Simulation summary

formula; symmetry; case; experimental value; method; remark; formation energy [eV atom⁻¹]
mercury indium gallium sulfide (HgInGaS4); I-4, #82; 1 + 1 superlattice; -; LAK; doubtful: it includes the strain energy of another functional's geometry; -0.67
sodium lithium calcium chloride (NaLiCa2Cl6); R3, #146; 2 + 2 superlattice; -; HSE06; -; -2.28
LiSmTeSe; R3m, #160; 1 + 1 superlattice; -; PBEsol; -; -1.37
cesium nickel rhodium sulfide (Cs2NiRhS4); P2/m, #10; 3 + 3 superlattice; -; HSE06; -; -0.74
titanium disulfide; I-42d, #122; -; TiS2 (P-3m1): formation enthalpy = -407 kJ/mol (powder, thermochemical tables of Kubaschewski et al.); r²SCAN; -; -1.26
YNi2B2C; I4/mmm; -; -; PBEsol; -; -0.56
intermetallic Ta6AgAu; P4/mmm, #123; 1 + 1 superlattice; -; LDA; -; 0.05
intermetallic TaMo4; I4/m, #87; -; -; SevenNet-0 (machine-learned potential); -; -0.15
BiSbNb2O8; Cm, #8; 1 + 1 superlattice; -; HSE06; -; -2.16
indium aluminum gallium selenide (In2AlGaSe6); R3m, #160; 2 + 2 superlattice; -; r2SCAN+D3(BJ); -; -0.75
Ag2AsPSe2; Pmn21; 2 + 2 superlattice; -; PET-MAD-S 1.6 (machine-learned potential); -; -0.08
USbSe; P4/nmm; -; -; BEEF-vdW; doubtful: it includes the strain energy of another functional's geometry; -0.86
BaPdRuSiGe; C222, #21; 2 + 2 superlattice; -; LDA; -; -0.65
In4P2AsSb; I-4, #82; -; -; rSCAN; -; -0.33
Hg2Mg4S2Te3Se; Cm, #8; -; -; PET-OMAD-S (machine-learned potential); -; -0.76
FrKAu2Te2; P-3m1; -; -; HSE06; -; -0.72
CoPt3Al2; Cm; -; -; PBEsol; -; -0.60
ZnGa2S4; P-42m; -; -; PBEsol; -; -0.75
KRbBr2F2; Cmmm, #65; 1 + 1 superlattice; -; r²SCAN; -; -2.03
hafnium iridium silicide (HfIrSi); Pnma, #62; -; -; HSE06; -; -1.24
ordered PdIn1.5Ga0.5; Pn-3m, #224; -; -; PET-MAD-S 1.6 (machine-learned potential); -; -0.44
magnesium metasilicate post-perovskite; Cmcm, #63; -; MgSiO3 (I): formation enthalpy = -1548.9 kJ/mol (298.15 K, HF solution calorimetry); LDA; doubtful: it includes the strain energy of another functional's geometry; -3.17
magnesium hafnium niobium carbide (MgHfNbC); P2/m, #10; 1 + 1 superlattice; -; HSE06; -; -0.45
BaSrCd2Sb4; P4mm; 3 + 3 superlattice; -; SG4; -; -0.58
ordered Ta0.5Nb0.5B2; P6/mmm, #191; 1 + 1 superlattice; -; r2SCAN+SOC; -; -0.72
intermetallic Zr8NiPtAl2; P422, #89; -; -; PBEsol; -; -0.43
intermetallic Zr2SnPt; C2/m, #12; 2 + 2 superlattice; -; MACE-MPA-0 (machine-learned potential); -; -0.73
MgFePdPt; Pmmm; 1 + 1 superlattice; -; MS-PBEl; doubtful: it includes the strain energy of another functional's geometry; -0.47
MgSnPAs; Cc, #9; -; -; PET-MAD-S 1.6+D3(BJ) (machine-learned potential); -; -0.40
intermetallic MoNi3Pd4; P-4m2, #115; -; -; MS1; doubtful: it includes the strain energy of another functional's geometry; 0.04
intermetallic RhPtAg; P2/m, #10; 1 + 1 superlattice; -; revTPSS; -; 0.09
vanadium antimonide; P6/mmm, #191; -; -; r²SCAN; -; -0.15